Compound  Symmetry  Method  Mean atomic volume [A^3/atom]  experimental value
orthorhombic Cu$_2$GeSe$_3$  #44  PBE  22.4  Cu2GeSe3 (Cc): volume 21.48 Å³/atom (293 K, diffraction)